Q: What does HSE give for rhombohedral W₄Pt (R-3m, rhombohedral)?
A: The density of states within about 0.2 eV of the Fermi energy is 0.703 states/eV per atom.

Task: estimate the GGA-PBEsol result for Sr4Te3 (R-3m) (-2% uniaxial strain along [11-20]).
Answer: volume per atom 39.2 Å³/atom

Q: What does r²SCAN give for monoclinic Co₂NiAl₃ (C2/m, monoclinic)?
A: The min. Co–1NN distance is 2.403 angstrom and the longest center-to-vertex distance in the Co coordination polyhedron is 2.944 angstrom.

Task: estimate the r²SCAN result for monoclinic Co₃RhAs₄ (Pm, monoclinic).
Answer: density of states within about 0.4 eV of the Fermi energy 0.527 states/eV per atom, maximum zone-centre phonon frequency ω_max of the modelled cell 296.8 1/cm and excess enthalpy over a mechanical mixture of Pnma RhAs and Pnma CoAs 17.53 meV per atom

Task: estimate the GGA-PBEsol result for L12 TiCo₃ (Pm-3m, cubic) (-3.6% biaxial strain parallel to (111)).
Answer: volume per atom 10.5 Å³/atom
In experiments on unstrained TiCo3 (Pm-3m), the volume is 11.80 Å³/atom (diffraction).

Q: What does EAM (force field) give for trigonal CoPdNi₄ (P3m1, trigonal) (-1.2% axial strain in the [11-20] direction)?
A: The elastic strain energy is 1.036 meV per atom and the applied uniaxial stress (σ > 0 for tension) is -2.427 GPa.

Task: estimate the HSE12s result for MgPd2Ga (P4/mmm) (remark: doubtful).
Answer: mean Fermi velocity ⟨vF⟩ 9.097 10⁵ m/s

Q: What does mBEEF give for tetragonal GeNb₂SiSb₂ (P-4m2, tetragonal)?
A: The formation energy per atom is -0.41 eV atom⁻¹.